crystal  symmetry  case  theory  remark  result  experiment
SrCdS₂O₈  R3̄  using the SrMgS₂O₈ cell parameters  r²SCAN  doubtful  reciprocal of the direction-averaged inverse hole effective mass 2.845 m₀  -
Pt2PbGe2  P63/mmc  -  r²SCAN  -  formation energy from the elements -0.35 eV atom⁻¹  -
CaCdPH  P63mc  -1% biaxial strain in the (0001) plane  HSE06  -  perpendicular strain ε⊥ along the (0001) normal 0.921 %  -
Sr2Pt4SnGeSi2  P-4m2  at 16 GPa  TASK  -  DOS within ~0.2 eV of EF 0.331 states/eV per atom  -
Ta₅Mn₄Ni  P4/mmm  -  GAM  -  DOS within ~0.2 eV of EF 0.644 states/eV per atom  -
LiAlC₄N₄  P4̄3m  -  PBEsol  -  total (electronic + ionic) dielectric constant 2.9  -
Cu3AgZn2Si2Te8  C2  +1% biaxial strain in the (010) plane  GLLB-SC  -  theoretical electronic band gap 0.70 eV  -
In₂B₂NAs₃  Amm2  -  HSEsol  -  DOS within ~0.2 eV of EF 0.346 states/eV per atom  -
CaLu₂O₄  Fd3̄m  -  MACE-MPA-0+D3(BJ) (machine-learned potential)  without LO-TO splitting  ω_max(Γ) 581 cm⁻¹  -
SrCaSnPbTe₄  P2/m  uniaxial strain ∥ [010]: +3%  r²SCAN  -  conduction-band effective mass 0.23 m₀  -
Pb₃Hg₂S₄Te  R3m  -  PBEsol  -  volume 24.7 Å3/atom  -
magnesium metastannate  P4mm  -  rev-vdW-DF2  -  volume 13.9 Å3/atom  -
CdI2-type silicon disulfide  P3̄m1  -  HSE06+D3  -  theoretical minimum direct energy gap 2.913 eV; reciprocal of the direction-averaged inverse hole effective mass 0.454 m₀  -
TaTi₂  Fd3̄m  -  PBEsol  -  bulk modulus B0 137 GPa  -
Pd₃In₂  P3̄m1  -  MACE-MPA-0 (machine-learned potential)  -  elastic modulus C11 96.64 GPa; elastic modulus C12 105.9 GPa; elastic modulus C13 50.08 GPa; elastic modulus C33 162.8 GPa; elastic modulus C44 16.29 GPa  -
alpha-PbO2-type titanium dioxide  -  -  HSE06+BSE  -  lowest direct exciton binding energy 0.340 eV; lowest bright exciton energy 3.854 eV; index of refraction n at a wavelength of 589 nm accounting for electron-hole attraction 2.759  TiO2 (P42/mnm): exciton binding = 0.004 eV (by wavelength-modulated optical absorption, on a single crystal); TiO2 (anatase, I41/amd): refractive index = 2.52